Formula & Symmetry & lab value & Theory & Atomic volume [Å3/atom] \\
\hline
Ge4 O16 Si2 Sn1 Ti1 & Pmm2 & - & rigid-ion Morse (force field) & 9.6 \\
Si2 Ti1 Zr1 & Pmn2$_{1}$ & - & LDA & 15.6 \\
Ca1 F2 Hg1 I2 & R-3m & - & PBEsol & 24.9 \\
C3 N1 Zr4 & Pm-3m & - & PBE & 12.8 \\
InGaAsSb & R3m & - & PBE & 29.7 \\
HfSiO4 & I41md & HfSiO4 (I41/amd): volume = 10.73 Å³/atom (diffraction) & r2SCAN+rVV10 & 10.1 \\
TiSe & Pnma & volume = 17.56 Å³/atom (diffraction) & PBEsol & 16.8 \\
Al1 Ga1 In2 N4 & Cm & - & LDA & 12.8 \\